Computed values

When ordered Ga₀.₅Al₁.₅O₃ [Cm, monoclinic] is calculated with HSE06 hybrid DFT, the computed band gap is 5.69 eV. Experimentally, Ga0.5Al1.5O3 (alloy, R-3c) has a band gap of 7.88 eV (film, XPS energy-loss onset).